DFT results

r²SCAN gives V2TiC2 [Immm] a density of 5.22 g/cm³, an energy above competing phases of 13 meV/atom, a cohesive energy of 6.58 eV/atom and a states at Fermi level of 0.36 per eV per atom.
r2SCAN+U gives Ti7O13 [P-1] a formation energy of -3.27 eV per atom. When it is measured, the formation enthalpy is -6178 kJ/mol (298 K).
r²SCAN predicts that Sr2Ge2Bi [P4/mbm] has a volume of 28.9 Å³ per atom.
r²SCAN predicts that Ga3IrTi2(0001) [P63/mmc] (remark: on the Ti side of (0001), with the saddle 0.14 eV below the gas) has a barrier to splitting gaseous H2 in r2SCAN of 0 eV.
r²SCAN gives Al3Co3Si4 [Im-3m] a shear modulus of 61 GPa and a Young's modulus of 162 GPa.
r²SCAN predicts that LaAuSb [P63/mmc] has a volume of 27.1 Å³ per atom. When it is measured, the volume is 26.13 Å³/atom (295 K, diffraction).
r²SCAN predicts that Co5Fe6Mn(021) [Cmmm] has a surface energy of 2.69 J/m².
r²SCAN predicts that Ir7Mg4As6 [Im-3m] has a density of 11.75 g/cm³, an energy above competing phases of 6 meV/atom, a cohesive energy of 4.85 eV/atom and a states at Fermi level of 0.35 per eV per atom.
r2SCAN+rVV10 gives Sc5AsSe4 [Immm] a net magnetic moment of 0.00 μB per atom.
r2SCAN+U predicts that MnCu16Bi7O32 [C2] has a net magnetic moment of 0.00 μB per atom.
r²SCAN predicts that Sr16Al24O48Se3I [F-43m] has a volume of 17.8 Å³ per atom.
r2SCAN+rVV10 predicts that Ta4Ni3 [P6/mmm] has a volume of 14.4 Å³ per atom.